Calculated properties

crystal; space group; case; expt.; method; result
UCo₂Ga; P6₃/mmc; -; -; r²SCAN; bulk modulus 107 GPa
LiHfON; P4/mmm; -; -; r²SCAN; bulk modulus 219 GPa
ScV₂O₆; P2₁/c; temperature: 300, grain: 50; -; HSE06; "share of the heat-carrying phonons' scattering that is by four-phonon collisions at 300 K by the Boltzmann equation in HSE06 4.3 %; free path beyond which half of the heat is carried at 300 K by the Boltzmann equation in HSE06 12.6 nm; share of the lattice thermal conductivity in HSE06 at 300 K that is left in grains of 50 nm 77.8 %"
HfSiO4; I41/amd; -; volume = 10.73 Å³/atom (diffraction); r²SCAN; volume 10.8 Å³ per atom
Na₈Si₇O₁₈; R3̄c; -; -; r²SCAN; "shear modulus 70 GPa; Young's modulus 178 GPa"
Ag₂ZnSnTe₄; I4̄; -; -; Boltzmann equation in r²SCAN+rVV10; "ratio of the best direction's lattice thermal conductivity to the worst's at 300 K by the Boltzmann equation in r2SCAN 1.04; lattice thermal conductivity in its worst direction at 300 K by the Boltzmann equation in r2SCAN 1.41 W/(m K); mean width of the phonons, as a share of their frequency, in r2SCAN with dispersion forces at 300 K 4.3 %; mean lattice thermal conductivity at 300 K by the Boltzmann equation in r2SCAN 1.46 W/(m K)"
Ba₃SrO₄; Pm3̄m; -; -; HSE06; computed band gap 3.45 eV
Be2GeSiP4; I-4; element: Be, site: Be2; -; BSE on r²SCAN; "depth of the Be K edge's first peak under the conduction band by the Bethe-Salpeter equation -2.4 eV; linear dichroism of the Be K edge 1.50 Mb"